* rock-salt SrSe [Fm-3m]: r2SCAN meta-GGA theoretical energy band gap 2.65 eV; vs observed: band gap = 3.81 eV (NaCl structure, 2 K, indirect, X-Gamma)
* PdRuNi2Ge2Si2 [No. 6]: r2SCAN meta-GGA density of electronic states g(E) within roughly 0.4 eV on either side of the Fermi level 0.264 states/eV per atom
* Cu2NiSn [No. 38], +1.2% uniaxial strain along [010]: DFT (PBEsol) maximum distance from Cu to its first-shell neighbors 2.978 Å, average transverse strain -0.420 %
* ordered Mg0.5Zn0.5O [No. 156]: BLYP (remark: without LO-TO splitting) ω_max(Γ) 509 1/cm
* CsCl-type SiRu [No. 221], +0.8% biaxial strain in the (001) plane: AM05+SOC strain-induced change in total energy 2.870 meV/atom, mean in-plane stress (negative in compression) 4.783 GPa
* Ca2ZnN2 [No. 139], +2.4% biaxial strain in the (001) plane, other dimensions held: DFT (PBE) hole effective mass (harmonic mean over directions) 0.813 mₑ, strain-induced change in total energy 8.752 meV/atom, mean in-plane stress (negative in compression) 3.651 GPa
* InAlP2 [P3m1], P3m1 order with 33% unlike pairs: PET-MAD-S 1.6 (machine-learned potential) energy per atom referenced to the P3m1-ordered phase with 17% unlike pairs -0.093 meV/atom
* 3R-MoSe2, -0.5% biaxial strain in the (0001) plane: GFN1-xTB (tight binding) (remark: doubtful: it relaxed to a cell whose proportions differ from the given one's by over 8%) theoretical energy band gap 1.06 eV; vs observed: MoSe2 (R3m): optical gap = 1.54 eV (nanostructure, 1 layer, photoluminescence)
* Ni4AuCuSn2 [R-3m], -1.5% uniaxial strain along [11-20]: DFT-LDA density of electronic states g(E) within roughly 0.2 eV on either side of the Fermi level 0.488 states/eV per atom, strain-induced change in total energy 0.310 meV/atom, uniaxial tensile stress (negative in compression) -0.282 GPa
* SnMoO4F2 [No. 47], at 6 GPa: DFT (PBE) cell volume per atom 15.0 Å3/atom
* Re2S3Se [P3m1]: rev-vdW-DF2 ρ_calc 8.405 g/cm³, mean nearest-neighbor separation 2.424 Å, unit cell dimension a 3.178 Å, c 12.37 Å, mean Re-site bond distance (CN = 6) 2.444 Å
* TiYSc2O6 [No. 123]: MACE-MPA-0 (machine-learned potential) cell volume per atom 12.8 Å3/atom
* LiNbSe3 [No. 167], at 16 GPa: DFT (PBE) (remark: doubtful) density of electronic states g(E) within roughly 0.2 eV on either side of the Fermi level 0.155 states/eV per atom
* Y2Ga2AlN5 [No. 107]: MACE-MPA-0 (machine-learned potential) frequency of the lowest Γ-point optical mode (negative values denote imaginary frequencies) -337.4 1/cm
* RbFeF4 [P4/mmm], +3% biaxial strain in the (001) plane: PET-OMat-S (machine-learned potential) cell volume per atom 17.8 Å3/atom; vs observed: unstrained RbFeF4 (Pbcm): volume = 15.10 Å³/atom (diffraction)
* B6N5P [No. 8], +2% biaxial strain in the (010) plane, other dimensions held: r2SCAN meta-GGA mean nearest-neighbor separation 1.619 Å, shortest P nearest-neighbour distance 1.806 Å, maximum distance from P to its first-shell neighbors 1.879 Å